Within DFT (PBEsol), the (11-20) surface of HgCd2S2Se in P3m1 (4.2 Å film) is found to have a surface energy of 0.28 J/m². SnPb2SiO8 in P2 was studied in LAK (remark: doubtful), where its m_h* (harmonic average over directions) equals 3.500 m0. Bi substituting for Mo in TaWMoN3 in R3 (1 in 4) was studied in DFT (PBEsol), where its a equals 5.056 angstrom, its lattice parameter c equals 8.715 angstrom, its average distance from the dopant site to its 6 nearest neighbors equals 2.409 angstrom and its change in average atomic volume equals 4.854 %. An ultrathin sheet of tin(IV) sulfide (SnS2) was studied in DFT (PBEsol), where its a equals 3.644 angstrom and its geometric thickness (center to center of the outermost atoms) equals 2.950 angstrom. Within r2SCAN meta-GGA, an indium substitutional on germanium (site 2 of 4) in PdNi7Ge4Si4 in Pm (25% In-doped) is found to have an average DOS within approximately ±0.4 eV of the Fermi level of 0.281 states/eV per atom. An antimony substitutional on silicon (12-fold site) in C49-titanium disilicide (12.5% Sb-doped) was studied in r2SCAN meta-GGA, where its average DOS within approximately ±0.4 eV of the Fermi level equals 0.413 states/eV per atom. Within DFT (PBE), an iron substitutional on cobalt in CoNiGe2 in Pmc2_1 ((100) biaxial strain ε_∥ = +2% (ordered-cell indexing), 25% Fe) is found to have an a of 3.308 angstrom, a b of 6.062 angstrom, a lattice parameter c of 5.405 angstrom, an average distance from the dopant site to its 10 nearest neighbors of 2.580 angstrom and a change in average atomic volume of -0.233 %. the FeSi-type chromium monosilicide(001) surface (t_film = 9.2 Å) was studied in PET-OMat-S (machine-learned potential), where its surface energy equals 2.16 J/m². The (0001) surface of GeS2 in P3221 (9.2 Å film) was studied in DFT-LDA, where its computed energy gap equals 1.33 eV. Experimentally, bulk GeS2 (amorphous) has an optical gap of 3.07 eV (298 K, Tauc gap). InGaAl2O6 in R3 was studied in DFT (PBEsol), where its static k value equals 12.9. Within r²SCAN+rVV10, the Ruddlesden–Popper KLaTiO4(100) surface (t_film = 3.8 Å) is found to have a surface energy of 0.95 J/m². the rocksalt hafnium mononitride(110) surface (t_film = 4.8 Å) was studied in DFT (PBEsol), where its surface energy equals 3.13 J/m². A niobium substitutional on tantalum in trirutile-type magnesium tantalate (1 in every 8 substituted) was studied in HSE06@PBE, where its computed largest E_g near the Fermi energy equals 4.542 eV and its computed energy separation between the highest filled and lowest empty states equals 4.542 eV. In experiments on undoped MgTa2O6 (P42/mnm), the band gap is 4.28 eV (absorption edge in optical transmission). the BaSrO2(11-20) surface in R-3m (t_film = 7.6 Å) was studied in vdW-DF-cx (remark: doubtful), where its computed energy gap equals 2.14 eV. CdHgTe2 in R3m was studied in DFT (PBE), where its atomic volume equals 36.6 A^3/atom. Within r2SCAN meta-GGA, the BAlN2(010) surface in Pmn2_1 (t_film = 15.1 Å) is found to have an electron affinity of 4.66 eV. An ultrathin sheet of delta-gallium(II) selenide (layer count 2) was studied in PBE+D3(BJ), where its electron affinity equals 3.99 eV. As measured, GaSe (phase not stated) has an electron affinity of 3.35 eV. Within r2SCAN meta-GGA, the α-quartz silicon dioxide(0001) surface (t_film = 5.4 Å) is found to have an ionisation energy of 8.62 eV. As measured, SiO2 (amorphous) has an ionisation energy of 9.4 eV. An antimony substitutional on silicon (site 5 of 6) in Si3CGe2 in P3m1 (16.7% Sb-doped) was studied in r2SCAN meta-GGA (remark: doubtful), where its lattice parameter c equals 18.36 angstrom. An ultrathin sheet of palladium thiophosphate (Pd3P2S8) in P-3m1 (1L nanosheet) was studied in PBE+D3(BJ), where its computed energy gap equals 1.78 eV. When Pd3P2S8 (P-3m1) is measured, the optical gap is 2.57 eV (nanostructure, 2 layers, UV-Vis absorption onset). Within DFT (PBE), the VNbN2(11-20) surface in P3m1 (t_film = 7.8 Å) is found to have an average DOS within approximately ±0.2 eV of the Fermi level of 0.561 states/eV per atom. Within DFT-LDA, the Si5C(100) surface in I-4m2 (slab thickness 3.6 Å, H-passivated) is found to have a computed energy gap of 0.98 eV. Within DFT (PBE), a neutral zinc vacancy in MoSi2-type Ti2Zn (periodic cell with 27 atoms) is found to have an average DOS within approximately ±0.4 eV of the Fermi level of 0.938 states/eV per atom. An ultrathin sheet of Zr2SnPtS8 in C2/m (1L nanosheet) was studied in DFT-LDA, where its effective mass of electrons equals 0.40 m0. An ultrathin sheet of W2SSe3 in P2/m (1L nanosheet) was studied in HSE06@PBE, where its computed direct gap E_g,dir equals 2.186 eV. Within DFT-LDA, the tetragonal lanthanum vanadate(110) surface (t_film = 10.5 Å) is found to have an electron affinity of 4.57 eV. Within revPBE, the (11-20) surface of BaCaGa4P4 in P-3m1 (7.9 Å film) (remark: doubtful: it includes the strain energy of another functional's geometry) is found to have a surface energy of 0.66 J/m². the K2PtCl6-type rubidium hexachlorotitanate(111) surface (t_film = 11.8 Å) was studied in DFT-LDA, where its electron affinity equals 4.78 eV. GaAlNP in R3m was studied in DFT (PBEsol), where its a equals 3.427 angstrom, its lattice parameter c equals 17.89 angstrom, its volumetric mass density equals 3.881 g/cm^3, its average nearest-neighbor distance equals 1.982 angstrom and its min. internuclear distance equals 1.800 angstrom. the Ge2SiC(11-20) surface in P3m1 (t_film = 7.1 Å) was studied in r2SCAN meta-GGA, where its average nearest-neighbor distance equals 2.046 angstrom, its vertical distance between the film's topmost and bottommost nuclei equals 6.569 angstrom and its min. internuclear distance equals 1.883 angstrom. Within PBE0@PBE, an ultrathin sheet of gallium(II) sulfide (GaS) in R3m (1L nanosheet) is found to have an ionisation energy of 7.21 eV. Measurements on GaS (P63/mmc) find an ionisation energy of 6.5 eV (ultraviolet photoemission in ultrahigh vacuum). A chlorine substitutional on sulfur in Na4CaCS in P-6m2 (1 in every 4 substituted) was studied in DFT (PBEsol), where its substitution energy E_sub equals -0.51 eV.